According to r2SCAN+D3(BJ), ordered TiSSe$_{0.25}$Te$_{0.75}$ in Pm, No. 6 has a volume of 23.4 Å3/atom.
According to DFT-LDA, Ge9Sn2Si in Cm (-0.75% uniaxial strain along [001]) has a volume of 23.6 Å3/atom.
According to DFT (PBEsol), MoZrN$_{2}$ in P$\bar{6}$m2, No. 187 has a volume of 12.5 Å3/atom.
At the rev-vdW-DF2 level, orthorhombic molybdenum(VI) oxide (+2% uniaxial strain along [100]) shows a volume of 13.0 Å3/atom. In experiments on unstrained MoO3 (Pnma), the volume is 12.69 Å³/atom (diffraction).